Simulation summary

[optPBE-vdW] SnH4 [C2/c, no. 15], at 2 GPa: volume = 12.9 Å³/atom
[PET-MAD-S 1.6 (machine-learned potential)] LaYAgZn [P4mm, no. 99]: volume = 25.0 Å³/atom
[GGA-PBEsol] Mg2La [Fd-3m]: volume = 27.2 Å³/atom; vs observed: volume = 28.27 Å³/atom (diffraction)
[GGA-PBEsol] LaPdP [P63/mmc, no. 194]: volume = 20.4 Å³/atom
[MACE-MPA-0 (machine-learned potential)] L12 Pt3Sn [Pm-3m]: volume = 16.7 Å³/atom; vs observed: volume = 16.00 Å³/atom (diffraction)
[HISS] Ta2Se5 [Cmmm, no. 65]: volume = 28.6 Å³/atom
[MS0] ZrWNb2 [Fm-3m, no. 225]: volume = 17.9 Å³/atom
[r²SCAN] Ge3P4 [P-43m, no. 215]: volume = 20.4 Å³/atom
[TM] AgNiIn3 [P3m1, no. 156]: volume = 19.3 Å³/atom
[SCAN+rVV10] Mg4SO3 [Amm2, no. 38]: volume = 14.4 Å³/atom
[vdW-DF-cx] PbCl4 [I-42m, no. 121]: volume = 32.1 Å³/atom; vs observed: PbCl4 (C2/c): volume = 30.40 Å³/atom (150 K, diffraction)
[DFT-LDA] NaSrInF6 [P312], at 5 GPa: volume = 13.9 Å³/atom
[HSE] BaMg2Ge2 [Fmmm, no. 69]: volume = 24.7 Å³/atom; vs observed: BaMg2Ge2 (I4/mmm): volume = 24.71 Å³/atom (diffraction)
[PBEsol+U] NdNi4Ag [F-43m] (remark: doubtful): volume = 14.1 Å³/atom
[HISS] CaTiAu2Ge [I-4m2, no. 119]: volume = 20.1 Å³/atom
[rMS-RPBEl] Ti3Fe2Zn [P4/mmm, no. 123], at 7.5 GPa: volume = 13.1 Å³/atom